Computed values

Crystal & Symmetry & Case & Functional & Volume [Å³ per atom] & experimental value \\
\hline
AlBAs2 & P-4m2 & - & r2SCAN meta-GGA & 18.2 & - \\
Si2CSn & Fmm2 & -1% uniaxial strain along [001] & r2SCAN meta-GGA & 18.6 & - \\
hexagonal diamond Si & P6_3/mmc & at 4 GPa & DFT (PBE) & 19.6 & Si (Fd-3m) at ambient pressure: volume = 20.02 Å³/atom (300 K, diffraction) \\
GaAs & - & +1.5% biaxial strain in the (111) plane & bond-order (force field) & 23.2 & unstrained GaAs (F-43m): volume = 22.59 Å³/atom (diffraction) \\
rocksalt ScSe & Fm-3m & - & DFT (PBEsol) & 19.6 & volume = 20.09 Å³/atom (diffraction) \\
L12 Pt3Sn & Pm-3m & at 8 GPa & r2SCAN meta-GGA & 15.8 & Pt3Sn (Pm-3m) at ambient pressure: volume = 16.00 Å³/atom (diffraction) \\
InAlSb2 & P-4m2 & - & PET-OMat-S (machine-learned potential) & 33.2 & - \\
MoAu & Pm-3m & - & MACE-MPA-0 (machine-learned potential) & 17.1 & - \\
delta′-NbN & - & -1% biaxial strain in the (0001) plane & DFT (PBE) & 10.5 & unstrained NbN (P63/mmc): volume = 10.55 Å³/atom (diffraction) \\
AgSb & P-6m2 & - & r2SCAN meta-GGA & 23.1 & - \\
MgZnO2 & I-42d & - & SevenNet-0 (machine-learned potential) & 12.4 & - \\
RbAgBr2 & P4/mmm & - & DFT (PBEsol) & 30.7 & - \\